Computed values

When RhCu8B8C31N32 [P1] is calculated with HSE, the calculated Eg is 2.28 eV.
When K3NaSn3Se8 [P4/nbm] is calculated with HSE, the calculated Eg is 2.40 eV. In experiments on K3NaSn3Se8 (tetragonal), the band gap is 2.2 eV.
We ran a fit to the RPA's screening (on r2SCAN's bands) on Sr2MgB2O6 [C2/m] and found that its range-separation parameter μ is 1.47 Å⁻¹.
We ran r²SCAN on the (001) surface of Sc6Co5 [I4/mmm] and found that its work function Φ is 3.42 eV.
When Pd5Ca2P2 [P4/mmm] is calculated with r²SCAN, the crystallographic density Dx is 7.46 g/cm^3, the energy above the lowest-energy combination of other phases is 37 meV atom⁻¹, the cohesive energy (E_coh) is 4.36 eV per atom and the N(EF) is 0.25 per eV per atom.
When ZrAgCsTe3 [P2_1/m] is calculated with HSE, the calculated Eg^dir is 0.79 eV and the calculated band gap in the presence of spin-orbit coupling is 0.54 eV.
We ran r²SCAN on Cs2BaP2O6 [R-3m] and found that its cell volume per atom is 19.2 Å^3/atom.
We ran r²SCAN on OsSn7Ga16O32 [Cm] and found that its crystallographic density Dx is 5.34 g/cm^3, its energy above the lowest-energy combination of other phases is 174 meV atom⁻¹ and its cohesive energy (E_coh) is 4.71 eV per atom.
We ran r2SCAN+rVV10 on BiY2O [P4/nmm] and found that its shear modulus G is 41 GPa and its Young's modulus E is 106 GPa.
We ran HSEsol on Be8Si8Sb15As [C2] and found that its calculated Eg is 0.87 eV.
When Mg9Si5 [P63/m] is calculated with HSE06 with spin-orbit coupling, the calculated Eg is 0.17 eV.
We ran r2SCAN+rVV10 on Cs15SrTa8I48 [C2] and found that its cell volume per atom is 41.8 Å^3/atom.
We ran r²SCAN on Ag2CO3 [P21/m] and found that its high-frequency dielectric constant ε∞ (r2SCAN) is 4.32.
We ran r²SCAN on Al2Ca3O6 [P1] and found that its cell volume per atom is 15.0 Å^3/atom. Measurements on Al2Ca3O6 (Pm-3m) find a volume of 13.43 Å³/atom (diffraction).
We ran r²SCAN on Al2Mg2Po5 [C2] and found that its crystallographic density Dx is 5.88 g/cm^3, its energy above the lowest-energy combination of other phases is 19 meV atom⁻¹ and its cohesive energy (E_coh) is 2.90 eV per atom.
We ran r²SCAN on polarite (BiPd) and found that its crystallographic density Dx is 12.21 g/cm^3, its cohesive energy (E_coh) is 3.45 eV per atom and its N(EF) is 0.41 per eV per atom. In the lab, BiPd (sobolevskite, P63/mmc) shows a density of 11.88 g/cm³ (X-ray density).